Simulation summary

At the r2SCAN+rVV10 level, alpha-molybdic anhydride (space group Pnma, No. 62) shows a calculated E_g (direct) of 3.20 eV. When MoO3 (orthorhombic alpha-MoO3, Pnma) is measured, the smallest direct gap is 3.2 eV (nanostructure, diffuse reflectance spectroscopy).
According to BEEF-vdW, ZnAl3GeN5 (space group Cm, No. 8) has a calculated E_g (direct) of 2.87 eV.
At the HSE06 hybrid DFT level, CsNa2P11 (space group R32, No. 155) shows a calculated E_g (direct) of 2.83 eV and a calculated band gap with SOC of 2.64 eV.
According to HSE06 hybrid DFT, Cs3Cu2Br5 (space group Pnma, No. 62) has a calculated E_g (direct) of 3.90 eV and a calculated band gap with SOC of 3.87 eV.
According to r2SCAN+U, CuVO3 (space group C2/c) has a calculated E_g (direct) of 0.86 eV.
According to HSE06 hybrid DFT, Cu6Mg3Zn4Al4Se16 (space group P1, No. 1) has a calculated E_g (direct) of 1.86 eV.
According to HSE06 hybrid DFT, beta-tellurium(IV) oxide has a calculated E_g (direct) of 3.33 eV. When it is measured, the optical gap is 3.7 eV (optical absorption).
According to HSE06 hybrid DFT, Ca2OSe (space group Pmmm, No. 47) has a calculated E_g (direct) of 2.64 eV and a calculated band gap with SOC of 2.61 eV.
At the HSE06 hybrid DFT level, Hf3IrPtCuInSnSb (space group P3m1, No. 156) shows a calculated E_g (direct) of 1.46 eV and a calculated band gap with SOC of 0.89 eV.
According to HSE06 hybrid DFT, Ti5Fe2Ru8Sn2Si3 (space group C2/m, No. 12) has a calculated E_g (direct) of 1.05 eV and a calculated band gap with SOC of 0.94 eV.
According to HSE06 hybrid DFT, SrCa3GeSi (space group R-3m, No. 166) has a calculated E_g (direct) of 0.83 eV, a calculated band gap with SOC of 0.83 eV, a density of 2.63 g/cm^3 and a formation energy with respect to competing phases of 30 meV per atom.
According to HSE06 hybrid DFT, BaPd3O7 (space group R-3, No. 148) has a calculated E_g (direct) of 2.79 eV.
At the HSE06 hybrid DFT level, RbLaZnTe3 (space group Cmcm) shows a calculated E_g (direct) of 2.29 eV.
According to HSE06 hybrid DFT, Ga2Ge2O7 (space group P2_1/c, No. 14) has a calculated E_g (direct) of 4.56 eV.
According to HSE06 hybrid DFT, AgCdBr3 (space group R-3, No. 148) has a calculated E_g (direct) of 3.26 eV, a density of 4.90 g/cm^3 and a formation energy with respect to competing phases of 19 meV per atom.
According to HSE06 hybrid DFT, antifluorite dimagnesium germanide has a calculated E_g (direct) of 1.75 eV. Experimentally, Mg2Ge (Fm-3m) has a smallest direct gap of 1.64 eV.
According to r2SCAN meta-GGA, HfTaFeCoAs2 (space group Pmn2_1, No. 31) has a calculated E_g (direct) of 1.57 eV.
According to HSE06 hybrid DFT, Li3Nb2VO6 (space group Cmcm, No. 63) has a calculated E_g (direct) of 1.89 eV.
At the HSE06 hybrid DFT level, LaF3 (space group P63/mmc) shows a calculated E_g (direct) of 8.00 eV and a calculated band gap with SOC of 7.89 eV. In the lab, LaF3 (P-3c1) shows a band gap of 9.7 eV.
At the HSE06 hybrid DFT level, Zr2Si2Te4Se3 (space group P-1, No. 2) shows a calculated E_g (direct) of 0.44 eV and a calculated band gap with SOC of 0.26 eV.
According to HSE06 hybrid DFT, Pt2SbAs3 (space group P2_1, No. 4) has a calculated E_g (direct) of 0.92 eV and a calculated band gap with SOC of 0.11 eV.
According to HSE06 hybrid DFT, Cu4ZnSi2S7 (space group Cc, No. 9) has a calculated E_g (direct) of 1.59 eV, a density of 3.92 g/cm^3 and a formation energy with respect to competing phases of 19 meV per atom.
According to HSE06 hybrid DFT, Rb3HoO3 (space group C2/m, No. 12) (remark: 4f levels left out) has a calculated E_g (direct) of 3.45 eV.
According to HSE06+D3, YBiO4 (space group P4/nbm, No. 125) has a calculated E_g (direct) of 2.66 eV, a calculated band gap with SOC of 2.65 eV, a density of 7.92 g/cm^3 and a formation energy with respect to competing phases of 1 meV per atom.
At the HSE06 hybrid DFT level, PdSnF6 (space group R-3, No. 148) shows a calculated E_g (direct) of 4.25 eV.
At the r2SCAN meta-GGA level, lutetium orthoniobate (LuNbO4) (space group I4_1/amd, No. 141) shows a calculated E_g (direct) of 4.50 eV.
According to HSE06 hybrid DFT, Ca2LaMg2Ge2O8(AsO4) (space group I4_1/acd, No. 142) has a calculated E_g (direct) of 4.99 eV.
According to HSE06 hybrid DFT, MnTiO4 (space group Cmmm) has a calculated E_g (direct) of 1.80 eV, a density of 4.75 g/cm^3 and a formation energy with respect to competing phases of 26 meV per atom.
At the HSE06 hybrid DFT level, BeGa2N2 (space group P3m1, No. 156) shows a calculated E_g (direct) of 3.07 eV.
According to HSE06 hybrid DFT, LiAgCl2 (space group R-3m) has a calculated E_g (direct) of 4.50 eV and a calculated band gap with SOC of 4.06 eV.
At the HSE06 hybrid DFT level, PtAlF7 (space group P2_1/c, No. 14) shows a calculated E_g (direct) of 2.99 eV.
According to r2SCAN+U, lithium metavanadate (LiVO3) (space group P2_1/c, No. 14) has a calculated E_g (direct) of 3.50 eV. As measured, LiVO3 (C2/c) has a band gap of 3.1 eV (powder, 295 K, diffuse reflectance).